Computed values

crystal, space group, system, theory, remark, result, expt.
Al2B2N3P, Cm, "(010) surface, 6.7 Å film", DFT-PBEsol, -, VBM depth below vacuum 4.97 eV, -
beta-AgI, P63mc, "Br substituting for I, 1 in 18", DFT (LDA), doubtful: it includes the strain energy of another functional's geometry, substitutional energy -0.06 eV, -
BiSbSe2Te, -, "neutral Se-on-Te antisite (next to 2 Bi and 4 Sb) in a sheet, 20-atom cell", DFT-PBE, -, E_vac − E_CBM 4.63 eV, -
Nb2S3Se, "P3m1, #156", "neutral Se vacancy defect, 24-atom cell, from the pure elements", PET-MAD-S 1.6 (machine-learned potential), doubtful: it includes the strain energy of another functional's geometry, formation energy 2.25 eV, -
Bi5SbTe6, "P3m1, #156", "neutral Bi vacancy defect (site 2 of 5), 36-atom cell", PBE+D3(BJ), doubtful, net μ_spin per cell 0.905 μ_B, -
C38-type MnAlGe, -, "(100) facet, 7.7 Å film", DFT-PBE, -, mean density of states in a window of roughly ±0.2 eV centred on EF 0.633 states/eV per atom; degree of spin polarisation around EF -11.14 %; largest atomic spin magnetic moment 2.587 μ_B, -
orthorhombic ZnSiN2, Pna21, "(100) surface, 10.6 Å film", DFT-PBE, -, E_vac − E_CBM 3.55 eV, -
Cd2Hg2Zn4P4BrCl3, "Fmm2, #42", -, DFT (LDA), doubtful: it includes the strain energy of another functional's geometry, enthalpy of formation -0.45 eV atom⁻¹, -
Al6P4AsSb, Cm, "neutral P vacancy (site 4 of 4), 36-atom cell, from the pure elements", revTPSS, doubtful: it includes the strain energy of another functional's geometry, formation energy 4.27 eV, -
MoSSe, "P-6m2, #187", under -0.75% of biaxial strain in the (0001) plane, optB88-vdW, -, theoretical max. energy gap near EF 0.945 eV; theoretical energy gap between occupied and unoccupied states 0.945 eV, "MoSSe (P3m1): band gap 1.96 eV (film, 1 layer, 13 K, scanning tunnelling spectroscopy)"
CoPd, C2/m, "(001) surface, 4.4 Å film", DFT-PBEsol, -, average nearest-neighbor distance ⟨dNN⟩ 2.470 Å; film thickness t from the outermost nuclear positions 2.850 Å; shortest interatomic contact 2.414 Å, -
ReFe3, "P6_3/mmc, #194", "(0001) facet, 10.0 Å film", DFT (LDA), doubtful: it includes the strain energy of another functional's geometry, surface energy per unit area 3.83 J/m2, -